Within DFT-LDA, MoWS2Se2 (P3m1, No. 156) is found to have a calculated minimum vertical band gap of 1.449 eV. In the lab, MoWS2Se2 (alloy, P63/mmc) shows an optical gap of 1.74 eV (nanostructure, UV-Vis absorbance). Within DFT (PBE), La4Se3S2O2 (Amm2, No. 38) (0.5 GPa) is found to have a lattice parameter a of 9.745 angstrom, a lattice constant b of 4.197 angstrom, a cell length c of 13.74 angstrom, a density ρ of 5.252 g/cm3, an average nearest-neighbor distance of 2.568 angstrom and a shortest S–X distance (X in the first shell) of 2.614 angstrom.